Computed values

| compound | space group | system | expt. | functional | calculated widest gap near the Fermi level [eV] | calculated gap between filled and empty levels [eV] |
|---|---|---|---|---|---|---|
| GaAl3N4 (gallium aluminum nitride) | P3m1, No. 156 | Ga-site Si, on 1 of 4 sublattice sites | GaAl3N4 (alloy, P63mc): band gap = 5.2 eV (film, doped, 295 K, photoluminescence) | PBEsol | 3.373 | 0.000 |